{"formula": "Al2Pd", "sg": "Fm-3m", "xc": "DFT-LDA", "volume [Å³ per atom]": 16.7}
{"formula": "cubic perovskite CaRbH3", "xc": "r²SCAN", "volume [Å³ per atom]": 18.5, "experiment": "volume = 18.80 Å³/atom (diffraction)"}
{"formula": "FeLiNa2H6", "sg": "P-3m1", "case": "uud state", "xc": "DFT-LDA", "magnetic moment [μB per atom]": 0.03}
{"formula": "Cd3PbSeTe3", "sg": "Pmm2", "case": "(001) biaxial strain, ε = +0.5%", "xc": "PET-OMat-S (machine-learned potential)", "volume [Å³ per atom]": 37.6}